Ti2PdAg (space group Fm-3m) was studied in r2SCAN, where its computed band gap Eg equals 0.00 eV. Within r2SCAN, CaIrPd (space group Imma) (on the lattice of CaIrNi) is found to have a computed band gap Eg of 0.00 eV. Within DD-r2SCANH, Ga₄B₃P₇ (space group R3, rhombohedral) is found to have a computed band gap Eg of 1.97 eV. Within HSE06, Sc2FeGa4Sn2 (space group I4/mmm) (-0.75% biaxial strain in the (001) plane) is found to have a computed band gap Eg of 0.00 eV. Within PBEsol, TaMnIr₂ (space group Pmmm, orthorhombic) (+0.75% isotropic strain within the (001) plane) (remark: not the ground state) is found to have a computed band gap Eg of 0.00 eV. Within HSE06, CoPd3 (space group R-3m) (at 5 GPa) is found to have a computed band gap Eg of 0.00 eV. Within rev-vdW-DF2, As₂S₂Te (space group R3m, rhombohedral) is found to have a computed band gap Eg of 0.75 eV. Experiment gives La2Ti2O7 (layered perovskite, P21) a band gap of 4.05 eV (powder, UV-Vis diffuse reflectance). Within HSE06, La₂Ti₂O₇ (space group C2/m, monoclinic) is found to have a computed band gap Eg of 5.72 eV. Within r2SCAN, Cd₄Cu₃ (space group I4/mmm, tetragonal) is found to have a computed band gap Eg of 0.00 eV. UWN₄ (space group P4/mmm, tetragonal) ((001)-plane biaxial strain: +1.5%, cell clamped out of plane) was studied in HSE06, where its computed band gap Eg equals 0.00 eV. V₄O₉ (space group Pnma, orthorhombic) (+1.5% strain along [010], no Poisson relaxation) was studied in HISS (remark: doubtful), where its computed band gap Eg equals 1.94 eV. K₂CdTiO₄ (space group I4̄, tetragonal) was studied in HSE06 (remark: doubtful: it relaxed to a cell whose proportions differ from the given one's by over 8%), where its computed band gap Eg equals 4.51 eV. RbScTe₂ (space group P6₃/mmc, hexagonal) was studied in r2SCAN, where its computed band gap Eg equals 1.22 eV. Zr₂IrAu (space group Pmc2₁, orthorhombic) was studied in HSE06, where its computed band gap Eg equals 0.00 eV. Within r2SCAN, NbRh4Al (space group F-43m) (on the lattice of NbCo4Al) is found to have a computed band gap Eg of 0.00 eV. tetragonal zircon BiVO₄ (space group I4₁/amd, tetragonal) (+1.2% isotropic strain within the (001) plane) was studied in r2SCAN, where its computed band gap Eg equals 2.96 eV. Within LDA, LuAsO₄ (space group I4₁/amd, tetragonal) is found to have a computed band gap Eg of 3.84 eV. Within HSE06@PBE, RbAg₂PS₄ (space group I4̄2m, tetragonal) (fixed KAg₂PS₄ cell) is found to have a computed band gap Eg of 2.39 eV. 4H-GeC ([0001] axis strained uniaxially by -3%) was studied in evGW@r2SCAN, where its computed band gap Eg equals 2.86 eV. PbIn₂Se₂Te₂ (space group I4̄m2, tetragonal) was studied in LAK (remark: doubtful: so small a gap may close between the k-points), where its computed band gap Eg equals 0.05 eV. Al6NP4As (space group P3m1) (at 2 GPa) was studied in M06-SX, where its computed band gap Eg equals 1.21 eV. Sr₃Sb₂P (space group P6̄2m, hexagonal) was studied in HSE06, where its computed band gap Eg equals 0.48 eV. Sc₃VHf₃N₈ (space group R3̄m, rhombohedral) was studied in HSEsol, where its computed band gap Eg equals 0.00 eV. When SnS2 (berndtite, P-3m1) is measured, the band gap is 2.1 eV. Within HSE06, SnS₂ (space group P2₁/c, monoclinic) is found to have a computed band gap Eg of 2.87 eV. Within HSE06+D3(BJ), Pd₃V₂S₈ (space group P3̄m1, trigonal) is found to have a computed band gap Eg of 1.87 eV. Within r2SCAN+SOC, Ba₃Al₂In₄ (space group C2/m, monoclinic) (at 6 gigapascals) is found to have a computed band gap Eg of 0.00 eV. Mo2VReS8 (space group Imm2) was studied in LDA, where its computed band gap Eg equals 0.53 eV. Cs₂NiF₆ (space group Fm3̄m, cubic) was studied in r2SCAN, where its computed band gap Eg equals 2.48 eV. V₂Sn₃Se₁₀ (space group P3̄m1, trigonal) (at 4 gigapascals) was studied in r2SCAN, where its computed band gap Eg equals 0.00 eV. MnNi₂Al₃ (space group P4/mmm, tetragonal) was studied in PBEsol+DMFT, where its computed band gap Eg equals 0.00 eV. Cd₄Sb₂Te (space group I4/mmm, tetragonal) was studied in HSE06, where its computed band gap Eg equals 0.00 eV. NbSe (space group P6₃/mmc, hexagonal) was studied in HSE06, where its computed band gap Eg equals 0.00 eV.